First-principles data

When MoSTe (space group F-43m) (on the lattice of SnSTe) is calculated with DFT (r2SCAN) (remark: doubtful), the density of states within about 0.4 eV of the Fermi level is 0.830 states/eV per atom. We ran PBEsol+D3 on CdHgTe2 (space group P3m1) and found that its volume is 32.7 Å³/atom. We ran DFT (PBEsol) on SnGe₃Si₂N₈ (space group Pm) and found that its lattice constant a is 7.943 Å, its lattice constant b is 3.076 Å, its lattice constant c is 8.066 Å, its density is 4.876 g/cm³, its mean distance to the nearest neighbour is 1.802 Å and its β of the conventional cell is 119.3 °. We ran PBEsol0 on GeSi5 (space group P3m1) (at 1 GPa) and found that its theoretical band gap is 1.74 eV. We ran PET-OMAD-S (machine-learned potential) on CaGe₂ (space group P-3m1) and found that its volume is 22.5 Å³/atom. When Al₅InN₄As₂ (space group Cm) (+1.2% [001] uniaxial strain) is calculated with RPBE, the density of states within about 0.4 eV of the Fermi level is 0.044 states/eV per atom. We ran MACE-MPA-0 (machine-learned potential) on VMoN₂ (space group P6₃/mmc) (+0.8% equibiaxial strain in (0001)) and found that its volume is 9.5 Å³/atom. When GeSi₂O₆ (space group C222) is calculated with PBE0, the theoretical smallest direct gap is 7.610 eV. We ran AM05 on MnCoTe₂S₂ (space group Pm) and found that its density of states within about 0.2 eV of the Fermi level is 0.712 states/eV per atom, its spin polarisation near the Fermi level is 19.57 % and its largest spin moment on one atom is 2.173 μB. We ran PBE+rVV10L on Cs₂PdC₂ (space group P-3m1) (pressurized to 2 GPa) and found that its volume is 27.3 Å³/atom. As measured, Cs2PdC2 (P-3m1) at ambient pressure has a volume of 29.02 Å³/atom (diffraction). When Sc₂PbZrO₆ (space group Pmn2₁) (+4.5% [100] uniaxial strain) is calculated with DFT (PBE) (remark: doubtful), the mean electron mass is 2.46 m_e. When Mo₃Fe₃AlGe (space group Pm) (under biaxial strain of +2.4% in the (010) plane, other dimensions fixed) is calculated with DFT (PBEsol), the net moment is 0.81 μB/atom. We ran rigid-ion Morse (force field) on stishovite (SiO₂) (space group P4₂/mnm) and found that its energy relative to the P41212 structure is 200.8 meV/atom. We ran AM05 on TaAg3 (space group Pm-3m) (+1.5% uniaxial strain along [111]) and found that its density of states within about 0.2 eV of the Fermi level is 1.794 states/eV per atom and its uniaxial stress, positive in tension is 2.248 GPa. We ran DFT (r2SCAN) on ordered AlAs₀.₅Sb₀.₅ (space group P3m1) and found that its hole mass (harmonic mean over directions) is 0.252 m_e. We ran DFT (PBE) on NiTi₂ (space group Fm-3m) and found that its density of states within about 0.2 eV of the Fermi level is 1.863 states/eV per atom and its mean Fermi velocity is 1.959 10⁵ m/s.